OFR2 predicts that a neutral interstitial copper atom (Cu_i) in Si4C (Imm2, orthorhombic) (30-atom cell) has a near-Fermi-level density of states (DOS, window half-width ≈ 0.4 eV) of 0.125 states/eV per atom.
r2SCAN predicts that a (111) slab of Hf3Si (Pm-3m, cubic) (9.7 Å film) has a workfunction of 4.17 eV.
PBEsol gives bismuth-site zinc (Zn_Bi) (site 2 of 2) in TaBiO4 (P-1, triclinic) (1 in 4) (remark: doubtful: the moment doesn't fit the electron count, so bands are partly filled on this k-mesh) a total spin magnetic moment of the cell of 0.819 μB and a max. atomic spin moment ms of 0.134 μB.
PBEsol predicts that a (100) slab of CoGe (Pnma, orthorhombic) (5.4 Å film) has a calculated bandgap of 0.00 eV. In the lab, bulk CoGe (P213) shows a band gap of 0 eV (metallic, no gap).